Simulation summary

PBEsol gives CeHTe (P63/mmc) a mean atomic volume of 20.4 Å3/atom.
HSE06+D3 predicts that ZrSSe (P21/m) (-0.75% biaxial strain in the (100) plane) has a mean atomic volume of 24.4 Å3/atom.
SevenNet-l3i5 (machine-learned potential) gives HfMg2O4 (C2/m) (-0.75% equibiaxial strain in (100)) a mean atomic volume of 13.0 Å3/atom.
HSE06 gives AuInPt2 (P4/mmm) a mean atomic volume of 16.7 Å3/atom.
PET-OMAD-S (machine-learned potential) predicts that B4Cr (Immm) (-1.6% equibiaxial strain in (001)) has a mean atomic volume of 7.1 Å3/atom. In the lab, unstrained B4Cr (Immm) shows a volume of 7.45 Å³/atom (diffraction).
HSE06 gives Pb2GeSn (P3m1) (-0.8% biaxial strain in the (0001) plane) a mean atomic volume of 34.6 Å3/atom.
r2SCAN predicts that GaAlN2 (I-42d) has a mean atomic volume of 10.9 Å3/atom.
PBEsol gives GaTi3Zn2 (P4/mmm) (+1.5% equibiaxial strain in (001)) a mean atomic volume of 15.1 Å3/atom.
PBEsol+D3 gives AgAl2AuO4 (P-6m2) (under uniaxial strain of +2% in the [0001] direction) a mean atomic volume of 11.1 Å3/atom.
GFN1-xTB (tight binding) predicts that IrCo3Si4 (R3) has a mean atomic volume of 12.4 Å3/atom.
r2SCAN+SOC predicts that Bi2Se3 (P21/m) (-4.5% equibiaxial strain in (100)) has a mean atomic volume of 31.2 Å3/atom. Experiment gives unstrained Bi2Se3 (R-3m) a volume of 28.38 Å³/atom (diffraction).
r2SCAN gives V6C3N2 (C2/m) a mean atomic volume of 9.5 Å3/atom.
r2SCANh predicts that beta-Co2O7P2 has a mean atomic volume of 10.7 Å3/atom. When it is measured, the volume is 11.36 Å³/atom (298 K, diffraction).
vdW-DF-C09 gives Mg2N2Zn (I4/mmm) (under uniaxial strain of -1% in the [100] direction) a mean atomic volume of 11.9 Å3/atom.
LDA gives H6K2Sn (P-3m1) a mean atomic volume of 12.8 Å3/atom.
HSE06 gives Ba2ZnSeO6 (Fm-3m) a mean atomic volume of 12.6 Å3/atom.